Formula	Symmetry	System	expt.	Functional	Remark	Result
Ni2ZrGeN4	Cm	-	-	optB88-vdW	-	enthalpy of formation -0.15 eV/atom
MnP-type platinum monogermanide	-	under uniaxial strain of +1% in the [010] direction	unstrained PtGe (Pnma): volume = 16.14 Å³/atom (diffraction)	PET-OMAD-S (machine-learned potential)	-	atomic volume 16.2 Å^3/atom
BiSbSTe2	Cm	under biaxial strain of -0.8% in the (100) plane	-	PET-OMat-S+D3(BJ) (machine-learned potential)	-	atomic volume 29.6 Å^3/atom
anatase titanium(IV) oxide	-	under uniaxial strain of +1% in the [001] direction	unstrained TiO2 (I41/amd): volume = 11.37 Å³/atom (298 K, diffraction)	DFT-LDA	-	atomic volume 11.1 Å^3/atom
anti-CdCl2-type dicesium oxide	R-3m	+2% biaxial (0001) strain at constant perpendicular cell length	unstrained Cs2O (R-3m): smallest direct gap = 2.2 eV (powder, 4.2 K, optical absorption)	WC	-	theoretical direct gap E_g,dir 1.407 eV
GeSi6C7	R3m	-	-	PET-OMat-S (machine-learned potential)	-	enthalpy of formation -0.16 eV/atom
Nb4RuAlC2	P-3m1	-	-	PET-OMAD-S (machine-learned potential)	-	Hill-averaged shear modulus G_H 93.89 GPa; Young's modulus (Voigt–Reuss–Hill average) 243.1 GPa; elastic stiffness constant C11 344.4 GPa; elastic stiffness constant C12 109.2 GPa; elastic stiffness constant C13 128.0 GPa; elastic stiffness constant C33 354.8 GPa
CaCdC2O6	R-3	-	-	PET-OMat-S (machine-learned potential)	-	atomic volume 12.4 Å^3/atom
IrO2 (iridium(IV) oxide)	P42/mnm	-	-	DFT-LDA	-	lowest Γ-point phonon frequency excluding acoustic modes (imaginary reported as negative) 165.5 cm^-1
AuBiSe4	P2/m	-	-	SevenNet-l3i5 (machine-learned potential)	-	Hill-averaged shear modulus G_H 9.42 GPa; Young's modulus (Voigt–Reuss–Hill average) 23.66 GPa
Li2InSn	Fm-3m	at a pressure of 2 GPa	-	DFT-LDA	-	compression modulus 55 GPa
wurtzite CdSe	P63mc	-0.8% biaxial strain in the (11-20) plane	unstrained CdSe (P63mc): a = 6.05 Å, density = 5.74 g/cm³ (300 K)	GGA-PBEsol	-	a-axis length 4.292 Å; lattice constant c 6.975 Å; mass per unit volume 5.663 g/cc; mean nearest-neighbor separation 2.628 Å; minimum first-shell coordination distance d_min of Cd 2.628 Å; maximum first-shell bond length around cadmium 2.634 Å
1T-stannic selenide	-	under uniaxial strain of +0.5% in the [1-100] direction	-	MACE-MPA-0+D3(BJ) (machine-learned potential)	-	ΔE vs. the undeformed cell 0.154 meV/atom; uniaxial stress σ (positive in tension) 0.387 GPa
ScAlN2	P4/mmm	-2% biaxial strain in the (110) plane	-	r2SCANh	-	theoretical direct gap E_g,dir 1.762 eV
Au4HfS4	I-42m	-	-	GGA-PBE	-	enthalpy of formation -0.30 eV/atom
orthorhombic CaVO3	Pnma	-	-	PBE+U	-	enthalpy of formation -2.95 eV/atom
CdAl4	R-3m	under uniaxial strain of -1% in the [11-20] direction	-	GGA-PBEsol	-	theoretical band gap 0.00 eV
NaLiMg2F6	Amm2	at a pressure of 2.5 GPa	-	PET-OMat-S+D3(BJ) (machine-learned potential)	-	atomic volume 10.2 Å^3/atom
CoSbO4	I-4m2	-	-	DFT-LDA	doubtful	total magnetic moment per atom 0.11 μB/atom
GeSi3	P-4m2	+3.6% biaxial strain in the (100) plane	Si0.75Ge0.25 (diamond-type random alloy, Fd-3m): highest zone-centre phonon = 502 cm⁻¹ (film, 300 K, Raman scattering)	r²SCAN	without LO-TO splitting	ω_max(Γ) 475 cm^-1
CaPbTi2O5Te	Amm2	-	-	SevenNet-l3i5 (machine-learned potential)	without LO-TO splitting	ω_max(Γ) 777 cm^-1
CuGaSiO4	Cc	under biaxial strain of +1% in the (001) plane	-	r2SCAN+D4	-	m_e* 1.06 m_0
HfV3Si8	Amm2	-	-	GGA-PBEsol	-	enthalpy of formation -0.42 eV/atom
NaTl-type LiZn	-	-	-	WC	-	density of states N(E) averaged over approximately E_F ± 0.2 eV 0.304 states/eV per atom; average electron speed at the Fermi level 10.18 10⁵ m/s
H2SeO3	P1	-	-	PET-MAD-S 1.6+D3(BJ) (machine-learned potential)	-	atomic volume 10.8 Å^3/atom
CdIn2GeO6	P-6m2	-	-	DFT-LDA	-	atomic volume 12.6 Å^3/atom
TiMoAlC	P-3m1	at 2 GPa	-	PET-OMat-S (machine-learned potential)	-	atomic volume 13.5 Å^3/atom
La2WO6	I-42m	+2% biaxial (001) strain at constant perpendicular cell length	-	GGA-PBEsol	-	mean nearest-neighbor separation 2.082 Å; minimum first-shell coordination distance d_min of W 1.793 Å; maximum first-shell bond length around tungsten 1.793 Å
SrSnTi2Se6	P4/mmm	-	-	PET-OMAD-S (machine-learned potential)	-	atomic volume 24.0 Å^3/atom
InAl3N3As	P3m1	same cell size and shape as InGa3N3As	-	GGA-PBEsol	-	mean nearest-neighbor separation 2.022 Å; d_avg (Al site to first-shell neighbours) 2.003 Å
Li4Fe3CoO8	R-3m	under uniaxial strain of +1% in the [0001] direction	-	GGA-PBEsol	doubtful	density of states N(E) averaged over approximately E_F ± 0.4 eV 0.484 states/eV per atom
Bi2SSeTe	-	two-dimensional (2D) nanosheet	-	GGA-PBEsol	doubtful	E_vac − E_CBM 4.68 eV